| formula | symmetry | system | method | V/N [Å³/atom] | measured |
|---|---|---|---|---|---|
| Y2ScNi | Pnma | - | r2SCAN | 24 | - |
| LiTi₉Ta₄NS₂₅ | P3, no. 143 | - | r2SCAN | 20 | - |
| SrGeOSe₂ | P2₁2₁2₁, no. 19 | - | r2SCAN+rVV10 | 25 | - |
| YCuMg₂W₄O₁₆ | P2/c, no. 13 | - | HSE06 | 12 | - |
| Sr₃TeS₂ | P3̄m1, no. 164 | - | r2SCAN+rVV10 | 30 | - |
| Rb2BeH4 | Pnma | - | r2SCANh | 17 | - |
| Bi2Zr9N6 | P-31m | - | r2SCAN | 16 | - |
| La₆(NH₂)₂As₅ | C2/m, no. 12 | - | r2SCAN+D4 | 22 | - |
| La₁₆CuNi₇O₃₂ | P1̄, no. 2 | - | r2SCAN+U | 14 | - |
| W₃Ge | P4/nmm, no. 129 | non-spin-polarized | r2SCAN | 16 | - |
| BaSrAs | R3̄m, no. 166 | - | rev-vdW-DF2 | 47 | - |
| Zr₄Mn₃Fe₃Ni₂ | P6₃/mmc, no. 194 | - | r2SCAN | 15 | - |
| BiO₂ | C2/c, no. 15 | - | r2SCAN | 14 | volume 13.98 Å³/atom (diffraction) |
| LaRuAl | P4/nmm, no. 129 | - | r2SCAN | 21 | - |
| Ru2GaAlGe | I41/amd | - | r2SCAN | 14 | - |
| NaCu₃S₂ | Fd3̄m, no. 227 | - | r2SCAN+rVV10 | 17 | - |
| B₃P₂N | Cmc2₁, no. 36 | - | HSE06+D3 | 9 | - |
| In₁₅Ga₁₆Sn₂P₃₁ | R3m, no. 160 | non-spin-polarized | r2SCANh | 23 | - |
| DyAsTe | P4/nmm, no. 129 | - | r2SCAN | 25 | DyAsTe (Pnma): volume 24.71 Å³/atom (153 K, diffraction) |
| HfZrBeGe₃Se | Cmcm, no. 63 | - | r2SCAN | 18 | - |
| Mg₈Hg₇RuSe₈S₇Cl | Cm, no. 8 | - | r2SCAN+rVV10 | 26 | - |
| BaPb₈V₆O₂₄ | P3̄m1, no. 164 | - | r2SCAN | 15 | - |
| Ba24In15SbP32 | P1 | - | HSEsol | 29 | - |
| RbLuSe₂ | R3̄m, no. 166 | non-spin-polarized | r2SCAN | 30 | RbLuSe2 (R-3m): volume 29.06 Å³/atom (153 K, diffraction) |
| MgBe₂S₃ | Cmc2₁, no. 36 | - | HSE06 | 17 | - |
| Ag₁₅MoI₂F₁₂ | C2/m, no. 12 | - | r2SCAN | 17 | - |
| KNaCuP | Pmma, no. 51 | - | r2SCANh | 23 | - |
| CaIn₂O₄ | Fd3̄m, no. 227 | - | r2SCAN | 14 | - |
| LiCr₄Mo(CO)₂₀(C₂HNF₂)₃(CN)F₂ | P1, no. 1 | - | r2SCAN+rVV10 | 13 | - |
| Nb₁₅O₃₇ | C2, no. 5 | - | r2SCAN | 14 | - |
| K2YPd5As2 | I4/mmm | - | r2SCAN | 21 | - |
| LaSi | Cmcm, no. 63 | - | r2SCAN | 26 | LaSi (Pnma): volume 25.16 Å³/atom (diffraction) |